LDA predicts that trigonal ordered AlP0.5As0.5 (space group P3m1, no. 156) (+3.6% shear strain between [1-100] and [0001]) (remark: doubtful) has an electron effective mass of 0.31 m0.
PBE gives tetragonal PdNiZn2 (space group P4/mmm, no. 123) (-0.8% uniaxial strain along [110]) a length of lattice vector a of 3.014 Å, a cell parameter along the c axis of 5.844 Å, a density of 9.253 g/cm3, a ⟨d_NN⟩ of 2.552 Å, a minimum first-shell distance around Pd of 2.644 Å and a longest Pd–X distance (X = first-shell neighbor) of 3.014 Å.
MACE-MPA-0+D3(BJ) (machine-learned potential) predicts that trigonal ordered MoS0.5SeTe0.5 (space group P3m1, no. 156) (+2.25% shear strain between [11-20] and [0001]) has an E_strain of 0.196 meV atom⁻¹ and a stress in shear of 0.137 GPa.
PBE predicts that Al3PAs2 (space group P3m1) has a length of lattice vector a of 3.999 Å, a cell parameter along the c axis of 9.798 Å, a density of 3.204 g/cm3 and a ⟨d_NN⟩ of 2.431 Å.
PBEsol predicts that orthorhombic ordered Si0.5Sn0.5 (space group Imm2, no. 44) has a density of 4.549 g/cm3, a ⟨d_NN⟩ of 2.538 Å, a length of lattice vector a of 4.199 Å, a lattice constant b of 4.250 Å, a cell parameter along the c axis of 18.02 Å and a mean Sn-site bond distance (CN = 4) of 2.650 Å.
PBEsol+U predicts that cubic perovskite BaTiO3 (+2% uniaxial strain along [001], other dimensions held) has an electron effective mass of 0.63 m0. Measurements on unstrained BaTiO3 (P4mm) find an electron mass of 6.5 m_e.
PBEsol predicts that rutile NiF2 (space group P42/mnm) has a Hill-averaged shear modulus G_H of 39.97 GPa, a modulus of elasticity (Hill average) of 108.5 GPa, a largest local magnetic moment (spin contribution) of 1.614 μ_B, an isotropic Poisson ratio (VRH) of 0.358 and an isotropic aggregate V_P of 6.062 km s⁻¹. Experimentally, it has a shear modulus of 45.9 GPa (rutile, 300 K, Hill average from single-crystal elastic constants, ultrasonic pulse), an ordered moment of 2 μB (rutile, for Ni), a Poisson's ratio of 0.331 (rutile, 300 K, Hill average from single-crystal elastic constants, ultrasonic pulse) and a longitudinal speed of sound of 6.147 km/s (rutile, 300 K, isotropic Hill average from single-crystal elastic constants, ultrasonic pulse).
r²SCAN+rVV10 gives filled skutterudite LaFe4P12 (+2.25% biaxial strain in the (001) plane) a volume of 14.4 Å^3/atom. Experiment gives unstrained LaFe4P12 (Im-3) a volume of 14.13 Å³/atom (diffraction).
rev-vdW-DF2 predicts that trigonal Ge2As2Te5 (space group P-3m1, no. 164) (+3% uniaxial strain along [11-20], other dimensions held) has an E_strain of 6.975 meV atom⁻¹ and a uniaxial stress σ (positive in tension) of 2.647 GPa.
PBE+D3 predicts that tetragonal RbLaAu4O8 (space group I-4, no. 82) (remark: doubtful: it includes the strain energy of another functional's geometry) has a ΔE_f of -0.99 eV per atom.
AM05 gives alpha-BiI (space group C2/m, no. 12) (started as C2/m (form 2)) a theoretical smallest valence-to-conduction band gap at the same k-point of 0.530 eV. Experiment gives it a band gap of 0.17 eV (roughly, a direct gap, at 80 K, by angle-resolved photoemission, on a single crystal).
LDA gives rhombohedral CoSnSb2 (space group R3m, no. 160) a volume of 26.6 Å^3/atom.
PET-OMat-S (machine-learned potential) gives Zn6SSe5 (space group C2/m) a volume of 19.1 Å^3/atom.
PBE predicts that rhombohedral ZnBi2GeO6 (space group R3, no. 146) has a direction-averaged hole mass m_h (harmonic mean) of 2.076 m0.
r2SCAN predicts that Mg4SnGe (space group P4/mmm) has a volume of 23.6 Å^3/atom.
PBEsol gives orthorhombic Bi3N5 (space group Imm2, no. 44) a DOS within ~0.2 eV of E_F of 0.319 states/eV per atom.